DFT results

InGaSb2N4 [I-4, No. 82] by PW91 (remark: doubtful: it includes the strain energy of another functional's geometry) → ΔEf 0.4 eV/atom
NbMo [Pm-3m, No. 221] by AM05 (remark: doubtful) → mean Fermi speed 8.664 10⁵ m/s
Rb2PtSi2 [P-3m1] by SevenNet-l3i5+D3(BJ) (machine-learned potential) → ΔEf 0.2 eV/atom
BN [Fmm2], -3% biaxial strain in the (010) plane by DFT-LDA → calculated electronic band gap 3.4 eV; vs expt.: unstrained BN (phase not stated): band gap 6.4 eV (300 K, indirect)
hexagonal sodium phosphide, -2% biaxial strain parallel to (0001) by GGA-PBEsol → lattice parameter a 4.817 Å, lattice parameter c 8.792 Å, density 1.879 g cm⁻³, average nearest-neighbour interatomic distance 2.844 Å, distance from sodium to the closest atom in its first coordination shell 2.781 Å, largest Na–ligand distance in the first coordination shell 3.155 Å; vs expt.: unstrained Na3P (Na3As type, P63/mmc): a = 4.99, c = 8.814 Å, density 1.74 g/cm³ (298 K)
Ag2CuTi [P3m1] by EAM (force field) (remark: without LO-TO splitting) → highest-frequency Γ mode without LO–TO splitting 249 cm-1
B20 PtAl, at p = 6 GPa by GGA-PBE → cell volume per atom 14 Å3/atom
D022 tantalum trialuminide by GGA-PBEsol → elastic tensor component C13 59.28 GPa, elastic tensor component C33 290.4 GPa, elastic tensor component C44 109.8 GPa, polycrystalline Poisson's ratio ν (Hill average) 0.188, speed of sound (longitudinal, polycrystalline) 6.398 km/s, polycrystalline shear wave velocity 3.964 km/s
zinc germanium nitride [R-3m, No. 166], +0.5% biaxial strain parallel to (0001) by GGA-PBEsol → cell volume per atom 10 Å3/atom; vs expt.: unstrained ZnGeN2 (Pna21): volume 11.40 Å³/atom (diffraction)
ZrVC2 [R3m, No. 160] by DFT-LDA (remark: doubtful: it includes the strain energy of another functional's geometry) → ΔEf 0.1 eV/atom
zinc-blende ZnS [F-43m] by r²SCAN+rVV10 → cell volume per atom 19 Å3/atom; vs expt.: volume 19.84 Å³/atom (diffraction)
rock-salt strontium sulfide [Fm-3m, No. 225] by GW (G0W0 from LDA) → calculated direct band gap 4.607 eV; vs expt.: smallest direct gap 4.83 eV (NaCl structure, 2 K, at X)